Simulation summary

According to DD-r2SCANH, ZnAl2Se4 in P-42m has a calculated band-gap energy of 3.54 eV. In the lab, ZnAl2Se4 (I-4) shows a band gap of 3.52 eV (13 K, optical energy gap).